DFT results

| Compound | Space group | System | experiment | Functional | Result |
|---|---|---|---|---|---|
| BNbO₄ | I4₁/amd, No. 141 | - | density = 5.27 g/cm³ (zircon type, X-ray density), a = 6.214, c = 5.476 Å (diffraction) | DFT (PBEsol) | mass density 5.257 g/cm³; ⟨d_NN⟩ 1.565 Å; lattice parameter a 6.220 Å; c 5.477 Å; mean Nb-site bond distance (CN = 8) 2.068 Å |
| LiFe₆In₃Sb₃ | P6̄m2, No. 187 | - | - | DFT (PBEsol) | mass density 8.306 g/cm³; ⟨d_NN⟩ 2.636 Å; lattice parameter a 5.308 Å; c 8.619 Å; mean Fe-site bond distance (CN = 10) 2.658 Å |
| NbMo | Pm3̄m, No. 221 | - | - | DFT (PBEsol) | mass density 9.646 g/cm³; ⟨d_NN⟩ 2.764 Å; lattice parameter a 3.192 Å; mean Nb-site bond distance (CN = 8) 2.764 Å |
| Sc₄Y₃N₇ | C2/m, No. 12 | - | - | r2SCAN meta-GGA | mass density 5.035 g/cm³; ⟨d_NN⟩ 2.266 Å; lattice parameter a 10.97 Å; cell length b 3.316 Å; c 9.922 Å; β (conventional cell) 95.44 ° |
| PbTiTe₃ | Amm2, No. 38 | - | - | DFT (PBE) | mass density 6.311 g/cm³; ⟨d_NN⟩ 2.783 Å; lattice parameter a 5.413 Å; cell length b 7.903 Å; c 7.846 Å; first-shell ⟨d⟩ at the Te site 2.735 Å |
| ScAl₃O₆ | R32, No. 155 | ordered R32 structure with 50% unlike-atom pairs | - | DFT (PBEsol) | mass density 3.944 g/cm³; ⟨d_NN⟩ 1.910 Å; lattice parameter a 4.922 Å; c 26.71 Å |
| WPtTe₄ | Cm, No. 8 | P = 3 GPa | - | r2SCAN+D3(BJ) | mass density 9.985 g/cm³; ⟨d_NN⟩ 2.653 Å; mean Pt-site bond distance (CN = 6) 2.690 Å |
| LiBiS₂ | P4/mmm, No. 123 | - | - | DFT (PBE) | mass density 5.317 g/cm³; ⟨d_NN⟩ 2.724 Å; lattice parameter a 4.006 Å; c 5.449 Å; mean Li-site bond distance (CN = 6) 2.797 Å |